Relaxed structures from a DFT study of Nb on Sb's site in Sb2Se3 (Pnma)

They can include metastable forms and reference structures, such as a clean host or a free molecule. Learned potentials proposed many of the starting structures, and made any amorphous part.

A periodic cell (NbSb23Se36, charge +1, net moment 1 μB), relaxed in HSE06 with forces of up to 0.11 eV/Å left:
60
Lattice="0 0 -11.609 0 -11.9659 0 -12.0115 0 0" pbc="T T T"
Sb -4.309 -8.933 -11.207
Sb -4.317 -4.956 -11.167
Sb -4.309 -0.975 -11.192
Se -10.537 -5.01 -11.046
Se -10.644 -9.067 -10.877
Se -10.68 -0.96 -10.889
Se -6.629 -8.974 -10.115
Se -6.657 -4.977 -10.121
Se -6.635 -0.988 -10.109
Sb -11.684 -7.015 -9.576
Sb -11.711 -3.011 -9.617
Nb -11.935 -10.973 -9.463
Se -3.454 -10.955 -9.406
Se -3.497 -6.959 -9.407
Se -3.497 -2.981 -9.402
Se -9.595 -10.982 -8.299
Se -9.546 -6.922 -8.079
Se -9.567 -3.073 -8.104
Sb -5.602 -6.955 -7.797
Sb -5.605 -2.946 -7.795
Sb -5.566 -10.933 -7.749
Se -0.623 -9.141 -7.692
Se -0.63 -0.841 -7.69
Se -0.723 -4.991 -7.197
Sb -10.305 -9.095 -6.463
Sb -10.312 -0.945 -6.49
Se -4.477 -8.924 -6.399
Se -4.495 -4.95 -6.428
Se -4.478 -0.97 -6.402
Sb -10.339 -5.006 -6.21
Se -7.593 -10.995 -5.221
Se -7.597 -7.013 -5.189
Sb -1.749 -6.913 -5.246
Se -7.597 -3.009 -5.192
Sb -1.748 -3.02 -5.224
Sb -1.812 -10.956 -5.111
Se -11.338 -10.979 -4.486
Se -11.348 -7.099 -4.412
Se -11.347 -2.886 -4.401
Sb -6.456 -5.008 -3.851
Sb -6.476 -9.003 -3.833
Sb -6.474 -1.02 -3.829
Se -2.441 -4.969 -3.541
Se -2.437 -9.036 -3.401
Se -2.446 -0.911 -3.401
Se -8.574 -8.989 -2.208
Se -8.543 -4.989 -2.215
Se -8.578 -0.99 -2.211
Sb -0.15 -4.965 -1.868
Sb -0.209 -8.949 -1.781
Sb -0.203 -0.989 -1.779
Se -5.427 -10.966 -1.482
Se -5.414 -6.983 -1.498
Se -5.421 -2.978 -1.502
Se -1.515 -6.92 -0.718
Se -1.529 -3.011 -0.729
Sb -7.767 -10.988 -0.416
Sb -7.759 -7 -0.43
Sb -7.766 -3.002 -0.43
Se -1.302 -10.95 -0.271

A periodic cell (NbSb23Se36, charge +3, net moment 1 μB), relaxed in HSE06 with forces of up to 0.16 eV/Å left:
60
Lattice="0 0 -11.609 0 -11.9659 0 -12.0115 0 0" pbc="T T T"
Sb -4.306 -8.893 -11.298
Sb -4.322 -1.074 -11.316
Se -10.535 -4.986 -10.983
Sb -4.2 -4.979 -11.016
Se -10.859 -9.167 -10.806
Se -10.86 -0.792 -10.788
Se -6.556 -9.026 -10.103
Se -6.616 -4.987 -10.101
Se -6.568 -0.957 -10.103
Nb -0.323 -10.948 -9.579
Sb -11.769 -6.968 -9.613
Sb -11.762 -2.983 -9.586
Se -2.768 -10.97 -9.373
Se -3.481 -6.989 -9.361
Se -3.474 -2.976 -9.372
Se -9.768 -10.983 -8.376
Se -9.562 -6.964 -8.135
Se -9.555 -2.998 -8.128
Sb -5.632 -6.989 -7.794
Sb -5.627 -2.927 -7.804
Se -0.645 -9.127 -7.607
Se -0.652 -0.825 -7.61
Sb -5.918 -10.934 -7.283
Se -0.707 -4.979 -7.255
Sb -10.292 -0.939 -6.553
Sb -10.291 -9.004 -6.549
Se -4.483 -8.965 -6.391
Se -4.519 -4.955 -6.448
Se -4.46 -0.927 -6.439
Sb -10.358 -4.983 -6.19
Sb -1.757 -6.92 -5.295
Sb -1.757 -3.059 -5.297
Sb -1.706 -10.945 -5.212
Se -7.587 -7.007 -5.165
Se -7.58 -3.033 -5.162
Se -7.595 -11.008 -5.13
Se -11.329 -7.063 -4.469
Se -11.353 -2.935 -4.439
Se -11.332 -10.96 -4.294
Sb -6.383 -5.015 -3.935
Sb -6.439 -8.925 -3.713
Sb -6.441 -1.093 -3.709
Se -2.423 -4.994 -3.57
Se -2.44 -9.001 -3.483
Se -2.45 -0.949 -3.491
Se -8.565 -8.99 -2.172
Se -8.416 -4.998 -2.162
Se -8.564 -1.005 -2.179
Sb -0.25 -0.974 -2.013
Sb -0.24 -8.963 -1.941
Sb -0.2 -4.96 -1.831
Se -5.428 -10.978 -1.48
Se -5.36 -7.046 -1.463
Se -5.356 -2.954 -1.462
Se -1.515 -6.927 -0.693
Se -1.51 -2.979 -0.709
Se -1.399 -10.962 -0.555
Sb -7.761 -10.994 -0.359
Sb -7.72 -7.007 -0.373
Sb -7.72 -3.029 -0.373

A periodic cell (NbSb23Se36, charge -2), relaxed in HSE06:
60
Lattice="0 0 -11.609 0 -11.9659 0 -12.0115 0 0" pbc="T T T"
Se -1.178 -10.978 -11.601
Se -10.344 -5.099 -11.168
Sb -4.256 -0.926 -11.167
Se -10.434 -8.984 -11.096
Sb -4.27 -8.93 -11.117
Sb -4.244 -4.927 -11.136
Se -10.213 -1.142 -11.026
Se -6.659 -8.945 -10.121
Se -6.621 -4.995 -10.139
Se -6.616 -0.993 -10.127
Nb -11.084 -11.199 -10.001
Sb -0.121 -6.528 -9.973
Sb -0.071 -3.513 -10.014
Se -3.522 -2.973 -9.354
Se -3.598 -10.903 -9.345
Se -3.531 -6.964 -9.325
Se -0.668 -0.401 -8.465
Se -9.439 -10.649 -8.214
Se -9.697 -3.205 -8.054
Se -9.695 -6.95 -7.946
Sb -5.732 -10.925 -7.773
Sb -5.679 -6.913 -7.732
Sb -5.66 -2.94 -7.735
Se -0.823 -8.925 -7.021
Se -0.716 -4.907 -6.9
Sb -10.934 -1.272 -6.719
Se -4.464 -0.93 -6.482
Se -4.521 -8.937 -6.447
Se -4.46 -4.94 -6.437
Sb -10.403 -8.967 -6.318
Sb -10.201 -5.062 -6.252
Sb -1.218 -2.723 -5.556
Se -7.465 -3.016 -5.161
Se -7.523 -11.019 -5.14
Se -7.474 -7.003 -5.129
Sb -1.832 -7.012 -5.068
Sb -1.879 -10.859 -4.978
Se -11.468 -11.13 -4.239
Se -11.455 -7.031 -4.064
Sb -6.311 -9.031 -3.818
Sb -6.302 -5.011 -3.803
Se -11.323 -2.977 -3.829
Sb -6.316 -1.015 -3.843
Se -2.596 -4.937 -3.461
Se -2.585 -8.988 -3.296
Se -2.6 -0.839 -3.168
Se -8.465 -8.992 -2.262
Se -8.459 -4.972 -2.264
Sb -0.378 -4.994 -2.219
Se -8.435 -1.005 -2.246
Sb -0.332 -0.995 -2.018
Sb -0.138 -9.097 -1.574
Se -5.326 -10.956 -1.486
Se -5.338 -6.955 -1.524
Se -5.294 -2.988 -1.472
Se -1.553 -7.085 -0.572
Se -1.556 -3.017 -0.607
Sb -7.716 -10.969 -0.459
Sb -7.686 -7.019 -0.474
Sb -7.665 -3.008 -0.47

A periodic cell (NbSb23Se36, charge -1, net moment 1 μB), relaxed in HSE06:
60
Lattice="0 0 -11.609 0 -11.9659 0 -12.0115 0 0" pbc="T T T"
Sb -4.281 -8.943 -11.151
Sb -4.262 -4.976 -11.157
Se -10.418 -8.814 -11.107
Sb -4.245 -0.962 -11.123
Se -10.411 -5.109 -10.976
Se -10.281 -1.277 -11.013
Se -6.653 -8.976 -10.112
Se -6.616 -5.016 -10.116
Se -6.617 -1.024 -10.117
Nb -11.028 -11.126 -10.04
Sb -11.78 -3.12 -9.791
Sb -11.714 -6.987 -9.739
Se -3.498 -3.002 -9.354
Se -3.59 -10.926 -9.348
Se -3.504 -6.994 -9.341
Se -0.656 -0.466 -8.625
Se -9.462 -10.721 -8.198
Se -9.619 -6.969 -7.946
Se -9.728 -3.052 -7.948
Sb -5.716 -10.943 -7.782
Sb -5.631 -6.941 -7.767
Sb -5.617 -2.968 -7.741
Se -0.766 -8.919 -7.137
Se -0.742 -4.9 -7.035
Sb -11.115 -1.148 -6.596
Se -4.523 -8.967 -6.428
Se -4.459 -4.972 -6.413
Se -4.481 -0.955 -6.445
Sb -10.407 -8.991 -6.238
Sb -10.3 -5.043 -6.218
Sb -1.417 -2.684 -5.476
Sb -1.793 -6.855 -5.201
Se -7.5 -3.049 -5.153
Se -7.57 -11.042 -5.132
Sb -1.868 -10.785 -5.099
Se -7.541 -7.036 -5.132
Se -11.471 -11.029 -4.283
Se -11.43 -7.009 -4.185
Se -11.363 -3.011 -3.959
Sb -6.393 -9.052 -3.822
Sb -6.364 -5.039 -3.793
Sb -6.362 -1.043 -3.833
Se -2.552 -4.941 -3.463
Se -2.52 -0.876 -3.355
Se -2.568 -8.965 -3.34
Se -8.51 -9.01 -2.215
Se -8.505 -5 -2.237
Se -8.468 -1.031 -2.214
Sb -0.399 -4.961 -2.068
Sb -0.315 -1 -2.024
Sb -0.319 -8.974 -1.814
Se -5.356 -10.98 -1.464
Se -5.35 -6.976 -1.493
Se -5.307 -3.019 -1.485
Se -1.469 -2.952 -0.577
Se -1.529 -7.07 -0.513
Sb -7.666 -3.028 -0.46
Sb -7.713 -10.995 -0.428
Sb -7.709 -7.001 -0.447
Se -1.12 -10.943 -0.129

A periodic cell (NbSb23Se36, charge -4), relaxed in HSE06:
60
Lattice="0 0 -11.609 0 -11.9659 0 -12.0115 0 0" pbc="T T T"
Se -1.35 -11.039 -11.556
Sb -4.32 -5.01 -11.189
Sb -4.266 -1.02 -11.152
Sb -4.358 -8.924 -11.092
Se -10.411 -5.148 -10.922
Se -10.519 -1.111 -10.853
Se -10.508 -9.009 -10.697
Se -6.669 -4.906 -10.1
Se -6.646 -0.945 -10.068
Se -6.708 -8.883 -10.024
Nb -11.684 -11.098 -9.723
Sb -11.833 -3.08 -9.71
Sb -11.903 -6.997 -9.451
Se -3.645 -10.93 -9.287
Se -3.598 -6.906 -9.289
Se -3.562 -2.922 -9.319
Se -9.449 -11.063 -8.25
Se -9.602 -3.166 -8.143
Sb -5.911 -10.893 -8.019
Se -9.636 -6.904 -8.043
Sb -5.782 -2.914 -7.879
Se -0.513 -9.322 -7.824
Se -0.575 -0.902 -7.801
Sb -5.843 -6.802 -7.748
Se -0.745 -4.928 -7.163
Se -4.565 -8.914 -6.606
Se -4.551 -4.862 -6.466
Sb -10.348 -1.064 -6.504
Se -4.608 -0.873 -6.525
Sb -10.292 -9.204 -6.43
Sb -10.255 -5.072 -6.201
Se -7.653 -6.778 -5.318
Se -7.606 -2.91 -5.25
Sb -1.863 -7.083 -5.249
Sb -1.694 -3.28 -5.243
Se -7.667 -10.877 -5.133
Sb -1.933 -10.982 -5.044
Se -11.394 -11.016 -4.566
Se -11.383 -7.227 -4.598
Se -11.396 -2.839 -4.303
Sb -5.427 -9.637 -4.169
Sb -6.104 -0.716 -4.237
Sb -6.415 -4.918 -4.135
Se -2.423 -5.187 -3.563
Se -2.513 -8.967 -3.443
Se -2.541 -0.789 -3.231
Se -8.513 -4.905 -2.272
Se -8.476 -0.908 -2.272
Se -8.592 -8.862 -2.236
Sb -0.362 -0.968 -1.682
Sb -11.303 -8.451 -1.581
Sb -11.739 -5.566 -1.551
Se -5.356 -6.926 -1.414
Se -5.344 -2.917 -1.418
Se -5.469 -10.885 -1.316
Se -1.504 -2.972 -0.616
Sb -7.772 -2.863 -0.557
Sb -7.926 -10.924 -0.541
Sb -7.774 -6.87 -0.518
Se -1.579 -6.973 -0.412

A periodic cell (NbSb23Se36, charge -4, net moment 2 μB), relaxed in HSE06 with forces of up to 0.10 eV/Å left:
60
Lattice="0 0 -11.609 0 -11.9659 0 -12.0115 0 0" pbc="T T T"
Sb -4.317 -5.025 -11.189
Sb -4.239 -1.043 -11.186
Sb -4.332 -8.926 -11.115
Se -10.426 -5.124 -10.902
Se -10.565 -1.11 -10.899
Se -10.507 -8.959 -10.705
Se -6.666 -4.916 -10.092
Se -6.626 -0.941 -10.084
Se -6.68 -8.897 -10.033
Sb -11.832 -3.019 -9.687
Nb -11.788 -11.098 -9.546
Sb -11.851 -7.052 -9.466
Se -3.609 -10.94 -9.319
Se -3.585 -6.916 -9.295
Se -3.568 -2.931 -9.326
Se -9.501 -11.042 -8.26
Sb -5.877 -10.9 -8.052
Se -9.603 -3.131 -8.135
Se -9.619 -6.93 -8.037
Sb -5.785 -2.92 -7.888
Sb -5.836 -6.823 -7.761
Se -0.591 -9.236 -7.717
Se -0.621 -0.919 -7.7
Se -0.731 -4.974 -7.179
Se -4.549 -8.924 -6.61
Se -4.553 -4.87 -6.479
Sb -10.336 -1.069 -6.471
Se -4.583 -0.88 -6.546
Sb -10.346 -9.2 -6.388
Sb -10.247 -5.059 -6.205
Se -7.624 -6.8 -5.327
Sb -1.699 -3.272 -5.307
Se -7.599 -2.907 -5.255
Se -7.66 -10.893 -5.179
Sb -1.867 -7.089 -5.228
Sb -1.955 -10.996 -5.005
Se -11.383 -7.206 -4.562
Se -11.41 -11.017 -4.528
Se -11.368 -2.878 -4.42
Sb -6.034 -0.674 -4.265
Sb -5.456 -9.637 -4.196
Sb -6.41 -4.918 -4.157
Se -2.404 -5.144 -3.579
Se -2.528 -8.967 -3.419
Se -2.557 -0.849 -3.26
Se -8.503 -4.909 -2.277
Se -8.455 -0.906 -2.278
Se -8.594 -8.863 -2.241
Sb -11.317 -8.434 -1.581
Sb -0.367 -0.959 -1.574
Sb -11.743 -5.533 -1.535
Se -5.361 -6.932 -1.417
Se -5.344 -2.931 -1.422
Se -5.463 -10.888 -1.325
Se -1.547 -2.988 -0.576
Sb -7.775 -2.863 -0.57
Sb -7.913 -10.931 -0.55
Sb -7.784 -6.879 -0.527
Se -1.581 -6.955 -0.433
Se -1.307 -11.018 -0.032

A periodic cell (NbSb23Se36, charge +2), relaxed in DD-RSH-CAM:
60
Lattice="0 0 -11.609 0 -11.9659 0 -12.0115 0 0" pbc="T T T"
Sb -4.244 -8.882 -11.281
Sb -4.265 -1.036 -11.284
Sb -4.238 -4.955 -11.13
Se -10.562 -5.002 -10.993
Se -10.908 -9.193 -10.756
Se -10.939 -0.851 -10.783
Se -6.519 -9.014 -10.087
Se -6.619 -4.974 -10.108
Se -6.542 -0.939 -10.078
Nb -0.299 -10.976 -9.551
Sb -11.787 -3.051 -9.568
Sb -11.757 -6.961 -9.534
Se -3.048 -10.96 -9.396
Se -3.44 -6.954 -9.396
Se -3.445 -2.982 -9.398
Se -9.847 -10.993 -8.329
Se -9.562 -6.964 -8.091
Se -9.585 -3.042 -8.102
Sb -5.574 -6.963 -7.815
Sb -5.581 -2.942 -7.817
Sb -5.338 -10.931 -7.646
Se -0.664 -9.13 -7.595
Se -0.676 -0.838 -7.587
Se -0.706 -5.01 -7.224
Sb -10.292 -9.096 -6.464
Sb -10.307 -0.945 -6.466
Se -4.485 -4.948 -6.428
Se -4.393 -8.859 -6.322
Se -4.382 -1.034 -6.343
Sb -10.318 -4.998 -6.223
Se -7.477 -10.992 -5.353
Sb -1.761 -3.026 -5.251
Sb -1.745 -10.96 -5.211
Se -7.588 -6.995 -5.192
Sb -1.745 -6.943 -5.234
Se -7.591 -3.024 -5.193
Se -11.336 -10.98 -4.371
Se -11.366 -2.94 -4.375
Se -11.354 -7.068 -4.333
Sb -6.406 -5.004 -3.907
Sb -6.453 -8.987 -3.841
Sb -6.464 -1.02 -3.83
Se -2.474 -4.969 -3.534
Se -2.466 -0.931 -3.456
Se -2.466 -9.032 -3.448
Se -8.562 -8.996 -2.204
Se -8.46 -4.984 -2.161
Se -8.57 -0.972 -2.202
Sb -0.258 -8.94 -1.912
Sb -0.214 -4.945 -1.931
Sb -0.263 -0.988 -1.909
Se -5.39 -10.964 -1.484
Se -5.351 -7.004 -1.47
Se -5.36 -2.952 -1.461
Se -1.503 -6.919 -0.708
Se -1.545 -2.997 -0.713
Se -1.451 -10.976 -0.465
Sb -7.733 -10.977 -0.393
Sb -7.711 -7.009 -0.4
Sb -7.724 -2.99 -0.393

A periodic cell (NbSb23Se36, charge +1, net moment 1 μB), relaxed in DD-RSH-CAM:
60
Lattice="0 0 -11.609 0 -11.9659 0 -12.0115 0 0" pbc="T T T"
Sb -4.264 -8.907 -11.221
Sb -4.293 -4.939 -11.163
Sb -4.268 -0.974 -11.203
Se -10.539 -5.021 -11.043
Se -10.732 -9.123 -10.853
Se -10.767 -0.933 -10.863
Se -6.578 -8.98 -10.093
Se -6.647 -4.967 -10.106
Se -6.594 -0.96 -10.087
Sb -11.716 -7.004 -9.596
Sb -11.751 -3.036 -9.637
Nb -0.08 -10.972 -9.475
Se -3.317 -10.952 -9.398
Se -3.47 -6.941 -9.396
Se -3.469 -2.975 -9.389
Se -9.72 -10.993 -8.31
Se -9.563 -6.947 -8.096
Se -9.587 -3.068 -8.119
Sb -5.593 -6.952 -7.799
Sb -5.599 -2.934 -7.8
Sb -5.473 -10.927 -7.718
Se -0.66 -9.135 -7.644
Se -0.67 -0.852 -7.642
Se -0.727 -5.005 -7.204
Sb -10.309 -9.096 -6.459
Sb -10.32 -0.96 -6.48
Se -4.443 -8.893 -6.36
Se -4.494 -4.938 -6.417
Se -4.442 -0.986 -6.364
Sb -10.335 -5.01 -6.221
Se -7.555 -10.985 -5.262
Sb -1.751 -6.945 -5.25
Se -7.599 -6.998 -5.188
Se -7.6 -3.009 -5.187
Sb -1.757 -3.024 -5.241
Sb -1.779 -10.972 -5.145
Se -11.322 -10.988 -4.441
Se -11.352 -7.08 -4.376
Se -11.356 -2.928 -4.381
Sb -6.439 -4.998 -3.858
Sb -6.463 -8.989 -3.834
Sb -6.467 -1.012 -3.824
Se -2.469 -4.979 -3.541
Se -2.459 -9.046 -3.417
Se -2.464 -0.925 -3.417
Se -8.574 -8.983 -2.201
Se -8.527 -4.98 -2.188
Se -8.582 -0.97 -2.201
Sb -0.193 -4.97 -1.927
Sb -0.222 -8.961 -1.819
Sb -0.217 -0.996 -1.805
Se -5.405 -10.956 -1.475
Se -5.389 -6.98 -1.478
Se -5.401 -2.957 -1.484
Se -1.524 -6.929 -0.719
Se -1.547 -3.016 -0.73
Sb -7.752 -10.97 -0.397
Sb -7.745 -6.99 -0.41
Sb -7.754 -2.982 -0.41
Se -1.368 -10.966 -0.328

A periodic cell (NbSb23Se36, net moment 2 μB), relaxed in DD-RSH-CAM:
60
Lattice="0 0 -11.609 0 -11.9659 0 -12.0115 0 0" pbc="T T T"
Sb -4.242 -8.933 -11.212
Sb -4.275 -4.956 -11.166
Sb -4.256 -0.987 -11.206
Se -10.497 -5.019 -11.068
Se -10.679 -9.057 -10.88
Se -10.736 -0.969 -10.881
Se -6.571 -8.991 -10.102
Se -6.63 -4.982 -10.105
Se -6.587 -0.972 -10.093
Sb -11.722 -3.037 -9.656
Sb -11.691 -6.997 -9.647
Nb -0.048 -10.973 -9.521
Se -3.34 -10.956 -9.409
Se -3.457 -6.959 -9.393
Se -3.46 -2.984 -9.389
Se -9.678 -10.987 -8.306
Se -9.55 -6.943 -8.093
Se -9.567 -3.07 -8.115
Sb -5.582 -6.958 -7.797
Sb -5.588 -2.946 -7.794
Sb -5.486 -10.935 -7.731
Se -0.657 -0.882 -7.557
Se -0.64 -9.102 -7.538
Se -0.705 -4.995 -7.173
Sb -10.282 -9.092 -6.463
Sb -10.299 -0.949 -6.486
Se -4.428 -8.912 -6.378
Se -4.468 -4.949 -6.427
Se -4.43 -0.985 -6.383
Sb -10.314 -5.011 -6.213
Sb -1.711 -6.941 -5.295
Sb -1.723 -2.989 -5.26
Se -7.531 -10.998 -5.229
Sb -1.731 -10.951 -5.223
Se -7.562 -7.008 -5.175
Se -7.564 -3.022 -5.181
Se -11.306 -10.987 -4.411
Se -11.329 -7.069 -4.364
Se -11.334 -2.925 -4.361
Sb -6.428 -9 -3.817
Sb -6.407 -5.011 -3.841
Sb -6.438 -1.023 -3.814
Se -2.454 -4.973 -3.566
Se -2.43 -9.027 -3.455
Se -2.437 -0.926 -3.45
Se -8.547 -8.993 -2.204
Se -8.504 -4.989 -2.194
Se -8.557 -0.986 -2.2
Sb -0.217 -4.96 -1.956
Sb -0.226 -8.945 -1.852
Sb -0.224 -0.993 -1.839
Se -5.396 -10.967 -1.467
Se -5.381 -6.984 -1.482
Se -5.39 -2.977 -1.474
Se -1.519 -6.919 -0.711
Se -1.542 -3.016 -0.719
Sb -7.749 -10.979 -0.387
Se -1.349 -10.957 -0.373
Sb -7.737 -7.005 -0.406
Sb -7.752 -2.995 -0.406

A periodic cell (NbSb23Se36, charge -1, net moment 3 μB), relaxed in DD-RSH-CAM:
60
Lattice="0 0 -11.609 0 -11.9659 0 -12.0115 0 0" pbc="T T T"
Sb -4.263 -8.953 -11.185
Sb -4.251 -4.954 -11.155
Sb -4.277 -0.96 -11.191
Se -10.506 -4.993 -11.087
Se -10.614 -9.008 -10.903
Se -10.652 -0.972 -10.905
Se -6.608 -8.974 -10.094
Se -6.642 -4.978 -10.09
Se -6.62 -0.976 -10.09
Sb -11.709 -6.969 -9.653
Sb -11.736 -3.001 -9.658
Nb -11.91 -10.958 -9.542
Se -3.443 -10.945 -9.376
Se -3.469 -6.957 -9.372
Se -3.467 -2.977 -9.38
Se -9.579 -10.975 -8.277
Se -9.548 -6.905 -8.112
Se -9.57 -3.073 -8.129
Sb -5.607 -6.943 -7.795
Sb -5.601 -2.939 -7.79
Sb -5.603 -10.919 -7.748
Se -0.593 -9.112 -7.597
Se -0.61 -0.847 -7.595
Se -0.714 -4.968 -7.166
Sb -10.265 -9.072 -6.459
Sb -10.276 -0.928 -6.467
Se -4.479 -8.925 -6.392
Se -4.484 -4.942 -6.416
Se -4.473 -0.948 -6.398
Sb -10.314 -4.997 -6.228
Sb -1.72 -6.936 -5.273
Se -7.56 -10.992 -5.173
Sb -1.728 -10.933 -5.212
Se -7.571 -7.007 -5.155
Se -7.566 -3.016 -5.166
Sb -1.71 -2.982 -5.247
Se -11.286 -10.964 -4.438
Se -11.326 -7.074 -4.394
Se -11.326 -2.897 -4.357
Sb -6.419 -8.994 -3.801
Sb -6.4 -5.014 -3.818
Sb -6.428 -1.022 -3.812
Se -2.454 -4.965 -3.569
Se -2.416 -9.021 -3.438
Se -2.405 -0.876 -3.429
Se -8.55 -8.988 -2.194
Se -8.516 -4.984 -2.196
Se -8.553 -0.986 -2.191
Sb -0.218 -4.944 -1.872
Sb -0.189 -8.982 -1.792
Sb -0.154 -0.918 -1.841
Se -5.398 -10.959 -1.453
Se -5.397 -6.97 -1.476
Se -5.395 -2.976 -1.463
Se -1.535 -6.897 -0.665
Se -1.543 -2.987 -0.709
Sb -7.792 -10.981 -0.397
Sb -7.754 -6.989 -0.39
Sb -7.755 -3.008 -0.384
Se -1.338 -10.942 -0.288

A periodic cell (NbSb23Se36, charge -2, net moment 2 μB), relaxed in DD-RSH-CAM:
60
Lattice="0 0 -11.609 0 -11.9659 0 -12.0115 0 0" pbc="T T T"
Sb -4.271 -8.94 -11.175
Sb -4.294 -4.921 -11.225
Sb -4.163 -0.967 -11.194
Se -10.387 -5.094 -10.967
Se -10.528 -1.087 -10.953
Se -10.478 -8.978 -10.813
Se -6.596 -0.941 -10.162
Se -6.647 -8.925 -10.14
Se -6.645 -4.942 -10.144
Sb -11.8 -3 -9.727
Nb -11.745 -11.072 -9.588
Sb -11.708 -7.069 -9.433
Se -3.527 -6.944 -9.38
Se -3.543 -2.937 -9.372
Se -3.563 -10.912 -9.334
Se -9.46 -11.025 -8.276
Se -9.563 -3.133 -8.156
Se -9.518 -6.923 -8.043
Sb -5.759 -10.917 -7.853
Sb -5.706 -6.894 -7.857
Sb -5.719 -2.883 -7.836
Se -0.544 -9.212 -7.745
Se -0.599 -0.889 -7.75
Se -0.746 -4.966 -7.244
Se -4.618 -8.903 -6.465
Se -4.565 -4.887 -6.488
Sb -10.321 -1.039 -6.533
Se -4.573 -0.904 -6.456
Sb -10.3 -9.152 -6.399
Sb -10.365 -4.976 -6.223
Sb -1.762 -3.215 -5.283
Sb -1.894 -7.103 -5.245
Se -7.591 -6.97 -5.181
Se -7.589 -2.982 -5.182
Se -7.61 -10.971 -5.144
Sb -1.87 -10.986 -5.084
Se -11.354 -11.025 -4.555
Se -11.404 -7.172 -4.599
Se -11.376 -2.905 -4.462
Sb -6.343 -8.974 -3.931
Sb -6.368 -4.979 -3.898
Sb -6.398 -0.992 -3.845
Se -2.433 -5.132 -3.587
Se -2.509 -9.008 -3.468
Se -2.527 -0.904 -3.367
Se -8.505 -8.927 -2.253
Se -8.495 -4.927 -2.255
Se -8.537 -0.962 -2.236
Sb -11.673 -8.462 -1.564
Sb -11.725 -5.523 -1.59
Sb -0.353 -0.967 -1.613
Se -5.389 -10.921 -1.516
Se -5.37 -6.922 -1.508
Se -5.368 -2.935 -1.491
Sb -7.739 -10.93 -0.455
Se -1.585 -7.007 -0.491
Sb -7.763 -6.921 -0.486
Se -1.556 -2.949 -0.546
Sb -7.751 -2.903 -0.429
Se -1.288 -10.997 -0.102

A periodic cell (NbSb23Se36, charge -3, net moment 1 μB), relaxed in DD-RSH-CAM:
60
Lattice="0 0 -11.609 0 -11.9659 0 -12.0115 0 0" pbc="T T T"
Sb -4.284 -8.96 -11.155
Se -10.351 -5.118 -11.222
Sb -4.273 -0.945 -11.166
Se -10.436 -8.956 -11.091
Sb -4.23 -4.953 -11.118
Se -10.294 -1.229 -11.078
Nb -11.171 -11.221 -10.061
Se -6.675 -8.982 -10.097
Se -6.627 -5.004 -10.125
Se -6.645 -1.023 -10.118
Sb -11.969 -6.644 -9.891
Sb -11.896 -3.443 -9.887
Se -3.601 -10.937 -9.34
Se -3.534 -6.982 -9.326
Se -3.513 -2.994 -9.338
Se -0.597 -0.484 -8.387
Se -9.448 -10.694 -8.202
Se -9.658 -3.199 -8.123
Se -9.659 -6.906 -8
Sb -5.749 -10.943 -7.772
Sb -5.695 -6.94 -7.762
Sb -5.66 -2.958 -7.729
Se -0.789 -8.854 -7.119
Se -0.701 -4.823 -6.91
Sb -10.842 -1.187 -6.602
Se -4.475 -0.95 -6.453
Sb -10.366 -9.033 -6.37
Se -4.534 -8.959 -6.445
Se -4.474 -4.967 -6.43
Sb -10.189 -5.037 -6.272
Sb -1.201 -2.636 -5.463
Se -7.548 -11.032 -5.132
Sb -1.851 -10.785 -5.101
Se -7.506 -7.029 -5.122
Sb -1.797 -6.894 -5.122
Se -7.484 -3.035 -5.148
Se -11.412 -11.114 -4.44
Se -11.435 -6.962 -4.096
Sb -6.337 -9.047 -3.797
Sb -6.308 -5.037 -3.797
Sb -6.33 -1.028 -3.822
Se -11.322 -3.003 -3.733
Se -2.634 -4.907 -3.469
Se -2.542 -8.958 -3.362
Se -2.563 -0.785 -3.28
Se -8.473 -5.003 -2.258
Se -8.498 -9.007 -2.239
Sb -0.426 -4.963 -2.16
Se -8.47 -1.013 -2.238
Sb -0.355 -0.968 -1.953
Sb -0.155 -9.063 -1.603
Se -5.364 -10.97 -1.456
Se -5.346 -6.978 -1.508
Se -5.313 -3.007 -1.483
Se -1.543 -2.936 -0.573
Se -1.564 -7.123 -0.501
Sb -7.692 -3.009 -0.459
Sb -7.803 -10.98 -0.407
Sb -7.719 -7.019 -0.445
Se -1.24 -10.949 -0.036

A periodic cell (NbSb23Se36, charge -4, net moment 2 μB), relaxed in DD-RSH-CAM:
60
Lattice="0 0 -11.609 0 -11.9659 0 -12.0115 0 0" pbc="T T T"
Sb -3.925 -0.848 -11.169
Sb -4.266 -4.805 -11.129
Se -10.472 -5.105 -10.97
Se -10.754 -9.117 -10.901
Sb -4.02 -8.981 -10.935
Se -10.739 -0.954 -10.927
Se -6.467 -8.948 -10.084
Se -6.616 -4.983 -10.099
Se -6.466 -0.876 -10.145
Sb -11.853 -3.006 -9.756
Nb -0.264 -11.044 -9.651
Sb -11.854 -7.133 -9.447
Se -3.098 -10.956 -9.301
Se -3.508 -2.913 -9.302
Se -3.471 -6.939 -9.228
Se -9.805 -11.071 -8.464
Se -9.516 -7.025 -8.239
Se -9.613 -3.075 -8.241
Se -0.595 -9.158 -7.682
Sb -5.7 -6.923 -7.708
Sb -5.709 -2.881 -7.701
Se -0.737 -0.951 -7.668
Sb -6.85 -10.268 -7.399
Se -0.723 -5.027 -7.401
Sb -10.054 -9.141 -6.63
Se -4.737 -9.005 -6.466
Sb -10.417 -1.032 -6.508
Se -4.547 -4.882 -6.424
Sb -10.394 -5.004 -6.322
Se -4.588 -1.062 -6.294
Sb -1.853 -7.01 -5.355
Sb -1.86 -3.081 -5.286
Sb -1.782 -10.963 -5.231
Se -7.645 -3.021 -5.165
Se -7.532 -6.972 -5.132
Se -7.651 -11.05 -4.942
Se -11.38 -7.112 -4.68
Se -11.373 -2.986 -4.584
Se -11.333 -11.027 -4.548
Sb -6.19 -1.133 -4.038
Sb -6.391 -4.987 -3.776
Sb -6.321 -8.893 -3.672
Se -2.496 -8.987 -3.61
Se -2.41 -5.071 -3.623
Se -2.439 -1.02 -3.507
Se -8.503 -8.939 -2.184
Se -8.481 -4.906 -2.145
Se -8.396 -0.982 -2.142
Sb -11.804 -8.489 -1.665
Sb -0.238 -1.079 -1.744
Se -5.392 -6.952 -1.58
Sb -11.725 -5.543 -1.638
Se -5.252 -10.901 -1.479
Se -5.298 -2.979 -1.378
Se -1.676 -6.978 -0.643
Se -1.589 -2.955 -0.602
Se -1.416 -11.089 -0.511
Sb -7.589 -11.015 -0.379
Sb -7.725 -6.901 -0.447
Sb -7.632 -2.773 -0.256
